| crystal | symmetry | case | theory | result | measured |
|---|---|---|---|---|---|
| CoCsO$_{2}$ | Pna2$_{1}$ | transition: Néel | r2SCAN linear response | mean-field Néel temperature T_N from linear-response theory 934 K; linear-response Curie–Weiss temperature Θ$_{CW}$ -808 K; magnon band width W$_{mag}$ (linear-response method) 142 meV; magnon velocity v$_{m}$ calculated by the linear-response method 45.9 km/s | - |
| SrBaSiO$_{4}$ | P3m1 | - | HSE06 | computed energy gap 5.92 eV | - |
| ScHfN2 | R-3m | - | r²SCAN | average volume per atom 11.5 Å³/atom | - |
| α-VBiPb$_{2}$O$_{6}$ | - | - | r2SCAN+rVV10 | average volume per atom 16.0 Å³/atom | VBiPb2O6 (Pc): volume = 16.36 Å³/atom (diffraction) |